When triclinic CsF₈HgPd₂ (P1̄, no. 2) is calculated with DFT (r2SCAN), the volume per atom is 17.7 Å^3/atom.
When monoclinic lutetium hafnate (C2/m, no. 12) is calculated with DFT (r2SCAN), the volume per atom is 15.6 Å^3/atom.
When tetragonal Ru₄ScY₃ (P4/mmm, no. 123) is calculated with DFT (r2SCAN), the volume per atom is 18.7 Å^3/atom.
When hexagonal AlPtU (P6̄2m, no. 189) is calculated with DFT (r2SCAN), the volume per atom is 19.9 Å^3/atom.
We ran r2SCAN+rVV10 on triclinic C₈H₁₂N₈O₅ (P1̄, no. 2) and found that its volume per atom is 8.5 Å^3/atom. As measured, it has a volume of 9.00 Å³/atom (265 K, diffraction).
We ran DFT (r2SCAN) on orthorhombic MnRh₅Sc₆ (Immm, no. 71) and found that its volume per atom is 17.0 Å^3/atom.
We ran DFT (r2SCAN) on TaNb2Sn (Ama2) and found that its volume per atom is 18.6 Å^3/atom.
When orthorhombic AgCu₂LiO₂ (Ibam, no. 72) is calculated with DFT (r2SCAN), the volume per atom is 12.1 Å^3/atom.